* NiBa2N2 (I4/mmm): r2SCAN+rVV10 cell volume per atom 21.1 A^3/atom
* Ti3VRu8Ni4 (I4/mmm): DFT (PBEsol) cell volume per atom 12.8 A^3/atom
* Sn2HfS6 (C2/m): r2SCAN+D3(BJ) cell volume per atom 22.9 A^3/atom
* PtCo (R3m): DFT (r2SCAN) cell volume per atom 13.4 A^3/atom; vs experiment: PtCo (P4/mmm): volume = 13.34 Å³/atom (diffraction)